AsCdCs₄P in R3m; PBEsol; volume 44.7 Å³ per atom
Cr2CGe MAX phase in P63/mmc; rSCAN; density of states within about 0.2 eV of the Fermi level 0.910 states/eV per atom
Mo₃S₈W in Imm2, uniaxial strain ε = +0.5% along [100]; GFN1-xTB (tight binding) (remark: doubtful: it relaxed to a cell whose proportions differ from the given one's by over 8%); hole mass (harmonic mean over directions) 0.931 m_e; energy relative to the unstrained cell 0.208 meV/atom; uniaxial stress, positive in tension 0.750 GPa
Al2Zr2O7 in C2/m; r2SCAN; hole mass (harmonic mean over directions) 1.654 m_e
O₂Ru, atomically thin sheet; r2SCAN; density of states within about 0.2 eV of the Fermi level 1.000 states/eV per atom; mean in-plane Young's modulus of the sheet 47.32 N/m
AgCuHgI₄ in P222; PBE (remark: doubtful); electron effective mass 0.29 electron masses
Pb₄S₅Sb₂Te₂ in R3̄m, uniaxial strain ε = -1.6% along [11̄00]; r2SCAN+rVV10; mean transverse strain 0.523 %
HfO₄W in P4/mmm, +1.5% axial strain along [001] at fixed cross-section; PBEsol; mean distance to the nearest neighbour 2.141 Å; shortest distance from Hf to its first shell of neighbours 2.185 Å; longest distance from Hf to its first shell of neighbours 2.185 Å
NdNiO₄Sr in Cmcm; PBE+U; volume 13.0 Å³ per atom
Bi₂Mg₄O₉ in P3̄c1; PET-MAD-S 1.6 (machine-learned potential); volume 11.5 Å³ per atom
Ag₃Co₂ in R3̄m; PBE; density of states within about 0.2 eV of the Fermi level 0.914 states/eV per atom; spin polarisation near the Fermi level -68.72 %; largest spin moment on one atom 1.831 μB
low cristobalite (O₂Si), (001)-plane biaxial strain: +1.2%; PBE; strain normal to the (001) plane 0.356 %
CaNb₂O₆ in P4₂/mnm, (001)-plane biaxial strain: -3.6%; PBEsol; electron effective mass 1.30 electron masses
MgO₂Zn in R3̄m, +1% axial strain along [112̄0] at fixed cross-section; MACE-MPA-0 (machine-learned potential); energy relative to the unstrained cell 0.884 meV/atom; uniaxial stress, positive in tension 2.824 GPa
NbO₆ScSr₂ in P4/mmm; MACE-MPA-0 (machine-learned potential); shear modulus (Hill average) 84.19 GPa; Young's modulus (Hill average) 212.1 GPa; elastic constant C11 305.9 GPa; elastic constant C12 74.44 GPa; elastic constant C13 74.52 GPa; elastic constant C33 268.2 GPa
Ag₅AuSn₂ in Amm2; PET-OMat-S (machine-learned potential); shear modulus (Hill average) 16.78 GPa; Young's modulus (Hill average) 47.01 GPa
GaAlInP3 in Cm; GFN1-xTB (tight binding); volume 23.1 Å³ per atom
NaV2S4 in P2/m; MACE-MPA-0 (machine-learned potential); formation energy -0.98 eV per atom
MnCoV4O8 in I-4; PBE+U; formation energy -2.33 eV per atom
CdHgSSe in P3m1; PBE; density 6.191 g/cm³; mean distance to the nearest neighbour 2.610 Å; lattice constant a 4.318 Å; lattice constant c 7.043 Å; mean distance from the Hg site to its 4 nearest neighbours 2.645 Å
C₂ErTa in R3̄m; PBEsol; density of states within about 0.2 eV of the Fermi level 1.504 states/eV per atom; mean Fermi velocity 1.011 10⁵ m/s; spin polarisation near the Fermi level -87.13 %; largest spin moment on one atom 2.733 μB
O₄SnTi in Cmmm; SevenNet-l3i5+D3(BJ) (machine-learned potential); formation energy -2.38 eV per atom
Pb₂Se₄Si in P2₁/c, uniaxial strain ε = +3% along [001]; GFN1-xTB (tight binding); energy relative to the unstrained cell 2.309 meV/atom; uniaxial stress, positive in tension 0.991 GPa
hcp Tc in P63/mmc, +2.4% uniaxial strain along [1-100]; PET-OMAD-S (machine-learned potential); volume 14.1 Å³ per atom; vs experiment: unstrained Tc (P63/mmc): volume 14.30 Å³/atom (diffraction)
Na6Cl5Br in Cmmm, -0.5% biaxial strain in the (010) plane; r2SCAN; computed band gap 5.62 eV
BaO₆SrTiZr in Pmm2, -2.4% axial strain along [001] at fixed cross-section; PBEsol (remark: doubtful: the result may have an error that comes from the set-up or the analysis); hole mass (harmonic mean over directions) 1.223 m_e
delta′-NNb, uniaxial strain ε = +0.8% along [11̄00]; MACE-MPA-0 (machine-learned potential); energy relative to the unstrained cell 0.898 meV/atom; uniaxial stress, positive in tension 3.274 GPa
CGe₂Si₃ in Cm, (010)-plane biaxial strain: -1%; PBEsol; density of states within about 0.4 eV of the Fermi level 0.148 states/eV per atom; energy relative to the unstrained cell 2.155 meV/atom; mean in-plane stress, positive in tension -1.922 GPa
Ga4Te2SeS in P3m1, +2.4% biaxial strain in the (0001) plane; PBE+D3(BJ) (remark: without LO-TO splitting); highest zone-center phonon 287 cm⁻¹
GeSi2C2Sn in P3m1, +2.4% biaxial strain in the (0001) plane; PBEsol; density of states within about 0.2 eV of the Fermi level 0.120 states/eV per atom; energy relative to the unstrained cell 13.21 meV/atom; mean in-plane stress, positive in tension 5.596 GPa
MnSe in Fm3̄m; LDA (remark: without LO-TO splitting); highest zone-center phonon 203 cm⁻¹
LiFePO4 in Pnma, +1.6% biaxial strain in the (100) plane; HSE03 (remark: not the ground state); largest spin moment on one atom 3.712 μB; vs experiment: unstrained LiFePO4 (olivine, Pnma): ordered moment 3.8 μB (for Fe, neutron diffraction)